Simulation summary

crystal	space group	system	method	remark	result	lab value
CdZn$_{2}$S$_{3}$	#156	ε_[1$\bar{1}$00] = -3.6%, uniaxial	HSE06@PBE	-	computed E$_{gap}$ 2.31 eV	-
B2 ScCu	Pm-3m	-	PBEsol+SOC	-	average DOS within approximately ±0.2 eV of the Fermi level 0.666 states/eV per atom; ⟨v$_{F}$⟩ 4.952 10⁵ m/s	-
AlB$_{7}$P$_{8}$	#25	-	HSE03	-	computed direct band gap 0.987 eV	-
TaTi$_{2}$RuO$_{8}$	#47	-	DFT (r2SCAN)	-	net magnetic moment μ 0.09 μB/atom	-
SiGe$_{2}$N$_{4}$	#11	shear strain of +6.75% between the [001] and [010] directions	DFT-PBEsol	-	harmonic mean of the directional hole effective masses 1.236 mₑ; strain energy 11.98 meV per atom; shear stress τ 4.766 GPa	-
InAlZnO$_{4}$	#160	-	DFT (LDA)	-	formation enthalpy -2.41 eV per atom	-
InGaPAs	#25	under biaxial strain of -0.75% in the (001) plane	DFT-PBE	-	strain energy 0.895 meV per atom; average in-plane stress (tensile positive) -0.720 GPa	-
InGa$_{5}$N$_{6}$	#146	+1.6% equibiaxial strain in (11$\bar{2}$0), other strain components zero	DFT-PBE	-	electron band mass 0.11 mₑ	-
TaMo$_{2}$	#69	under biaxial strain of +1.5% in the (001) plane	DFT (LDA)	-	average DOS within approximately ±0.2 eV of the Fermi level 0.548 states/eV per atom	-
AlInGa2O6	P-3m1	+1.5% biaxial strain in the (10-10) plane	WC	-	computed direct band gap 1.837 eV	-
CoAgCu3	Imm2	-1.5% uniaxial strain along [010]	MACE-MPA-0 (machine-learned potential)	-	V/N 13.1 Å^3/atom	-
W$_{2}$SnMoSe$_{4}$Te$_{4}$	#8	under biaxial strain of +2% in the (100) plane	rev-vdW-DF2	-	average DOS within approximately ±0.4 eV of the Fermi level 0.257 states/eV per atom; strain energy 7.793 meV per atom; average in-plane stress (tensile positive) 2.505 GPa	-
BiBPAs	#160	-	PET-OMAD-S (machine-learned potential)	-	softest optical mode frequency at q = 0 (negative if unstable) 56.12 cm^-1	-
AlBN$_{2}$	#164	at a pressure of 1.5 GPa	PET-OMAD-S+D3(BJ) (machine-learned potential)	-	V/N 11.4 Å^3/atom	-
TiZr$_{4}$O$_{10}$	#139	-	DFT-PBEsol	-	harmonic mean of the directional hole effective masses 0.665 mₑ	-
Si$_{5}$C$_{2}$Ge$_{3}$	#119	+3% equibiaxial strain in (001), other strain components zero	GFN1-xTB (tight binding)	-	average DOS within approximately ±0.2 eV of the Fermi level 0.048 states/eV per atom; strain energy 23.63 meV per atom; average in-plane stress (tensile positive) 6.838 GPa	-
CdI2-type HfS$_{2}$	-	ε_[1$\bar{1}$00] = +2%, uniaxial	GLLB-SC	-	computed direct band gap 2.723 eV	-
wurtzite SiGe	P63mc	-	DFT-PBE	-	elastic stiffness constant C$_{33}$ 178.5 GPa; elastic stiffness constant C$_{44}$ 44.80 GPa	-
Zr$_{3}$HfO$_{8}$	#115	-	DFT-PBEsol	-	lattice parameter a 3.578 Å; c-axis lattice parameter 10.33 Å; calculated density 7.285 g/cm^3; mean NN distance 2.072 Å; shortest Zr–neighbor distance in the first coordination shell 2.074 Å; maximum first-shell Zr–neighbour separation r$_{max}$ 2.075 Å	-
PbSnO$_{3}$	#38	ε_[001] = -2%, uniaxial	DFT-PBE	-	V/N 14.1 Å^3/atom	unstrained PbSnO3 (Fd-3m): volume = 15.39 Å³/atom (diffraction)
ScIn$_{3}$O$_{6}$	#146	under biaxial strain of +1.6% in the (0001) plane	DFT-PBE	doubtful	harmonic mean of the directional hole effective masses 2.310 mₑ	-
EuPt$_{4}$In$_{2}$Al$_{2}$	#194	-	PBE+U	-	lattice parameter a 4.343 Å; c-axis lattice parameter 22.20 Å	-
BaTaO$_{3}$	#194	-	SevenNet-l3i5 (machine-learned potential)	-	V/N 14.9 Å^3/atom	-
Ag$_{4}$CuAuIn$_{2}$	#25	-	DFT-PBE	-	average DOS within approximately ±0.2 eV of the Fermi level 0.318 states/eV per atom	-
PbGe	#216	cell parameters taken from PbSn	DFT-PBE	-	average DOS within approximately ±0.2 eV of the Fermi level 0.317 states/eV per atom; ⟨v$_{F}$⟩ 6.799 10⁵ m/s; G$_{VRH}$ 13.11 GPa; isotropic Young's modulus in the Voigt–Reuss–Hill (VRH) scheme 29.47 GPa; elastic stiffness constant C$_{11}$ 26.80 GPa; elastic stiffness constant C$_{12}$ 6.17 GPa	-
Cd4Hg2S5Te	P3m1	-	PET-MAD-S 1.6+D3(BJ) (machine-learned potential)	-	G$_{VRH}$ 13.46 GPa; isotropic Young's modulus in the Voigt–Reuss–Hill (VRH) scheme 37.41 GPa; elastic stiffness constant C$_{11}$ 80.36 GPa; elastic stiffness constant C$_{12}$ 47.96 GPa; elastic stiffness constant C$_{13}$ 41.55 GPa; elastic stiffness constant C$_{33}$ 84.63 GPa	-
TaSe$_{2}$	-	2D slab, +1.5% uniaxial strain along the shortest lattice vector	DFT-PBEsol	-	average DOS within approximately ±0.2 eV of the Fermi level 0.786 states/eV per atom; strain energy 2.101 meV per atom; uniaxial stress (tension positive) 1.300 N/m	-
Cd$_{2}$In$_{2}$O$_{5}$	#194	-	DFT-PBE	-	V/N 15.3 Å^3/atom	-
CdAs$_{2}$	#98	under biaxial strain of +3% in the (001) plane	DFT-PBEsol	without LO-TO splitting	highest-frequency Γ mode without LO–TO splitting 249 cm^-1	-
FeCoO$_{2}$	#156	ε_[0001] = +0.75%, uniaxial	vdW-DF-C09	-	average DOS within approximately ±0.4 eV of the Fermi level 1.077 states/eV per atom; spin polarization ratio near the Fermi energy -67.58 %; max. atomic spin moment m$_{s}$ 3.624 μ_B	-
ZrTi$_{3}$O$_{8}$	#10	under biaxial strain of -3% in the (010) plane	DFT-PBEsol	-	computed E$_{gap}$ 2.09 eV	-
Sc$_{3}$AlN$_{4}$	#11	-3.6% equibiaxial strain in (001), other strain components zero	DFT (r2SCAN)	-	mean NN distance 2.117 Å; shortest Al–neighbor distance in the first coordination shell 2.046 Å; maximum first-shell Al–neighbour separation r$_{max}$ 2.116 Å	-